| Crystal | Space group | System | lab value | Functional | Remark | Result |
|---|---|---|---|---|---|---|
| CoGeO3 | R32 | moments aligned ferromagnetically | CoGeO3 (C2/c): ordered moment = 4.39 μB (single crystal, for Co, 3 K, single-crystal neutron diffraction) | rSCAN | - | largest on-site spin moment 2.599 μB |
| K3AlF6 | Fm-3m | -1% biaxial strain parallel to (001) | - | GW (G0W0 from r2SCAN) | - | calculated bandgap energy 10.7 eV |
| Mg4ZnCdO6 | C2 | +1% [010] uniaxial strain | - | HSE06 hybrid DFT | - | calculated direct gap Eg,dir 3.992 eV; hole effective mass (harmonic mean over directions) 0.895 m_e; energy relative to the unstrained structure 0.725 meV/atom; longitudinal stress in uniaxial tension (+) or compression (−) 2.486 GPa |
| Cu6InSn | P-6m2 | +1.5% biaxial strain parallel to (0001) | - | LDA (VWN) | - | density of states N(E) averaged over approximately EF ± 0.2 eV 0.312 states/eV per atom |
| Cu3O2 | R-3m | - | - | HSE06 hybrid DFT | - | density of states N(E) averaged over approximately EF ± 0.2 eV 0.055 states/eV per atom; spin polarization P close to the Fermi level -100 %; largest on-site spin moment 0.296 μB |
| LiNbRhTl | F-43m | - | - | MACE-MPA-0 (machine-learned potential) | - | minimum optical phonon frequency ω_min at the Γ point (imaginary modes negative) 159.2 1/cm |
| In5GaP5Sb | Pmm2 | - | - | DFT (PBEsol) | - | atomic volume 26 Å³ per atom |
| NbRuIrCu | Pmmm | +2.4% biaxial strain in the (001) plane | - | DFT (PBEsol) | - | atomic volume 14 Å³ per atom |
| CCl3F3Ge | C2/m | - | - | BEEF-vdW | doubtful: it includes the strain energy of another functional's geometry | formation energy per atom -1.3 eV per atom |
| Ag3AlS4 | I-42m | - | - | MACE-MPA-0 (machine-learned potential) | without LO-TO splitting | highest optical phonon frequency at Γ 402 1/cm |
| K2HgSe2 | C2/m | - | - | optPBE-vdW | - | formation energy per atom -0.9 eV per atom |
| NbMo3S4Se4 | P-6m2 | - | - | rev-vdW-DF2 | - | atomic volume 19 Å³ per atom |
| palmierite-type K2PbMo2O8 | - | in the Tl2PbMo2O8 lattice | - | AM05 | - | hole effective mass (harmonic mean over directions) 1.341 m_e |
| tetragonal SrSnO3 | I4/mcm | at 6 GPa | - | DFT (PBEsol) | - | median photon energy of the optical transitions 8.967 eV |
| WFeRu6 | P4/mmm | +2.25% [001]/[110] shear strain | - | HSE06 hybrid DFT | not the ground state | net magnetization 0.0 μ_B/atom |
| Mn6Te5S | R3 | +1.6% [11-20] uniaxial strain | - | DFT (PBEsol) | - | calculated bandgap energy 0.0 eV |
| Hf2ZrN2 | R3m | - | - | r2SCAN meta-GGA | - | spectral reflectance at 589 nm 49.11 %; refractive index at a wavelength of 589 nm 2.749; k at 589 nm 2.748; refractive index at a wavelength of 193 nm 2.384; k at 193 nm 1.749 |
| NiAs-type NbS | - | 5 GPa | NbS (P63/mmc) at ambient pressure: volume = 15.42 Å³/atom (diffraction) | DFT-LDA | - | atomic volume 15 Å³ per atom |
| Mn6Cu2In | Immm | - | - | SOGGA11 | not the ground state; doubtful | density of states N(E) averaged over approximately EF ± 0.2 eV 0.960 states/eV per atom |
| CrV2MoN4 | P-3m1 | -1% biaxial strain parallel to (0001) | - | PBEsol+DMFT | - | maximum PM-phase persistent d-shell moment 0.430 μB; instantaneous d-shell moment (maximum over sites) 1.907 μB; quasiparticle mass enhancement factor m*/mb 1.361 |
| ordered AgSn1.5Ge0.5Te3 | C2/m | - | - | PET-OMAD-S (machine-learned potential) | - | incompressibility 51 GPa |
| MnCoHfSi2 | I-4m2 | - | - | r2SCAN meta-GGA | - | C33 313.0 GPa; C44 99.37 GPa; ν (Hill average) 0.299; polycrystalline P-wave velocity 6.131 km/s; speed of sound (shear waves, polycrystal) 3.285 km/s; Debye temperature derived from elastic moduli 458.6 K |
| ordered In0.4Ga0.6P0.8Sb0.2 | R3m | - | - | SOGGA11-X | - | calculated bandgap energy 1.9 eV |
| ordered Cd0.5Hg0.5Se | P4/mmm | 0.5 GPa | - | DFT (PBEsol) | - | calculated bandgap energy 0.0 eV |